Simulation summary

crystal & space group & theory & formation enthalpy [eV per atom] & experiment \\
\hline
L21 Pd$_2$ZrAl & - & r2SCAN & -0.8 & - \\
Pd$_2$In$_3$ & P$\bar{3}$m1, #164 & LAK & -0.5 & formation enthalpy = -285 kJ/mol (300 K, high-temperature direct drop calorimetry) \\